{"compound": "LaVS₄", "space_group": "I4₁/a, no. 88", "method": "GGA-PBEsol", "C33 [GPa]": 91.21, "C44 [GPa]": 18.19, "Poisson's ratio from the Hill-averaged bulk and shear moduli": 0.402, "aggregate compressional wave velocity VP [km/s]": 4.712, "polycrystalline shear wave velocity [km/s]": 1.905, "Debye temperature derived from elastic moduli [K]": 226.4}
{"compound": "Pt₅Au", "space_group": "P4/mmm, no. 123", "method": "HSE03", "C33 [GPa]": 279.0, "C44 [GPa]": 37.18, "Poisson's ratio from the Hill-averaged bulk and shear moduli": 0.418, "aggregate compressional wave velocity VP [km/s]": 3.779, "polycrystalline shear wave velocity [km/s]": 1.420, "Debye temperature derived from elastic moduli [K]": 192.1}
{"compound": "SrWO4", "space_group": "I41/amd", "system": "on the lattice of BaWO4", "method": "r²SCAN", "C33 [GPa]": 79.12, "C44 [GPa]": 17.67, "Poisson's ratio from the Hill-averaged bulk and shear moduli": 0.254, "aggregate compressional wave velocity VP [km/s]": 3.292, "polycrystalline shear wave velocity [km/s]": 1.891, "Debye temperature derived from elastic moduli [K]": 233.0}
{"compound": "BeCN₂", "space_group": "I4̄2d, no. 122", "method": "GGA-PBEsol", "C33 [GPa]": 432.1, "C44 [GPa]": 45.44, "Poisson's ratio from the Hill-averaged bulk and shear moduli": 0.291, "aggregate compressional wave velocity VP [km/s]": 9.027, "polycrystalline shear wave velocity [km/s]": 4.903, "Debye temperature derived from elastic moduli [K]": 773.2}
{"compound": "TaMo2N3", "space_group": "R32", "method": "r²SCAN", "C33 [GPa]": 761.2, "C44 [GPa]": 160.7, "Poisson's ratio from the Hill-averaged bulk and shear moduli": 0.270, "aggregate compressional wave velocity VP [km/s]": 7.504, "polycrystalline shear wave velocity [km/s]": 4.213, "Debye temperature derived from elastic moduli [K]": 641.1}
{"compound": "ScPd₂Al₃", "space_group": "P6/mmm, no. 191", "method": "GGA-PBEsol", "C33 [GPa]": 286.5, "C44 [GPa]": 71.75, "Poisson's ratio from the Hill-averaged bulk and shear moduli": 0.264, "aggregate compressional wave velocity VP [km/s]": 6.238, "polycrystalline shear wave velocity [km/s]": 3.534, "Debye temperature derived from elastic moduli [K]": 460.5}
{"compound": "LuNiC2", "space_group": "P4/nmm", "system": "on the lattice of ScNiC2", "method": "GGA-PBEsol", "C33 [GPa]": 510.8, "C44 [GPa]": 99.03, "Poisson's ratio from the Hill-averaged bulk and shear moduli": 0.284, "aggregate compressional wave velocity VP [km/s]": 6.335, "polycrystalline shear wave velocity [km/s]": 3.481, "Debye temperature derived from elastic moduli [K]": 536.9, "expt.": "unstrained LuNiC2 (monoclinic CDW superstructure, Cm): Debye temperature = 500 K (single crystal, calorimetric, low temperature specific heat)"}
{"compound": "Mg₄PtCu₃", "space_group": "P4/mmm, no. 123", "method": "GGA-PBEsol", "C33 [GPa]": 112.3, "C44 [GPa]": 74.19, "Poisson's ratio from the Hill-averaged bulk and shear moduli": 0.299, "aggregate compressional wave velocity VP [km/s]": 4.654, "polycrystalline shear wave velocity [km/s]": 2.492, "Debye temperature derived from elastic moduli [K]": 334.9}
{"compound": "IrRh4", "space_group": "I4/m", "method": "GGA-PBEsol", "C33 [GPa]": 504.1, "C44 [GPa]": 226.2, "Poisson's ratio from the Hill-averaged bulk and shear moduli": 0.251, "aggregate compressional wave velocity VP [km/s]": 6.191, "polycrystalline shear wave velocity [km/s]": 3.568, "Debye temperature derived from elastic moduli [K]": 494.1}
{"compound": "Sc3Ir2Zn", "space_group": "P4/mmm", "method": "GGA-PBEsol", "C33 [GPa]": 176.8, "C44 [GPa]": 83.86, "Poisson's ratio from the Hill-averaged bulk and shear moduli": 0.281, "aggregate compressional wave velocity VP [km/s]": 4.815, "polycrystalline shear wave velocity [km/s]": 2.659, "Debye temperature derived from elastic moduli [K]": 344.4}
{"compound": "CaZrN2O8", "space_group": "P-3", "method": "r²SCAN", "C33 [GPa]": 114.3, "C44 [GPa]": 38.80, "aggregate compressional wave velocity VP [km/s]": 5.499}
{"compound": "Cs₃TeO₄F", "space_group": "I4/mcm, no. 140", "method": "GGA-PBEsol", "C33 [GPa]": 39.38, "C44 [GPa]": 16.13, "Poisson's ratio from the Hill-averaged bulk and shear moduli": 0.275, "aggregate compressional wave velocity VP [km/s]": 2.849, "polycrystalline shear wave velocity [km/s]": 1.588, "Debye temperature derived from elastic moduli [K]": 184.9}
{"compound": "ZrTiSn2Se2", "space_group": "P4mm", "method": "r²SCAN", "C33 [GPa]": 207.5, "C44 [GPa]": 5.18, "Poisson's ratio from the Hill-averaged bulk and shear moduli": 0.375}
{"compound": "IrRhNi₄Al₆", "space_group": "I4mm, no. 107", "method": "GGA-PBEsol", "C33 [GPa]": 250.3, "C44 [GPa]": 129.1, "Poisson's ratio from the Hill-averaged bulk and shear moduli": 0.322, "aggregate compressional wave velocity VP [km/s]": 6.127, "polycrystalline shear wave velocity [km/s]": 3.141, "Debye temperature derived from elastic moduli [K]": 453.3}
{"compound": "HfPd₈", "space_group": "I4/mmm, no. 139", "method": "HSE", "C33 [GPa]": 203.7, "C44 [GPa]": 87.21, "Poisson's ratio from the Hill-averaged bulk and shear moduli": 0.377, "aggregate compressional wave velocity VP [km/s]": 4.367, "polycrystalline shear wave velocity [km/s]": 1.938, "Debye temperature derived from elastic moduli [K]": 261.9}
{"compound": "VRuGa", "space_group": "P6₃/mmc, no. 194", "system": "on the lattice of VNiGa", "method": "GGA-PBEsol", "C33 [GPa]": 496.7, "C44 [GPa]": 31.07, "Poisson's ratio from the Hill-averaged bulk and shear moduli": 0.388, "aggregate compressional wave velocity VP [km/s]": 6.443, "polycrystalline shear wave velocity [km/s]": 2.752, "Debye temperature derived from elastic moduli [K]": 400.7}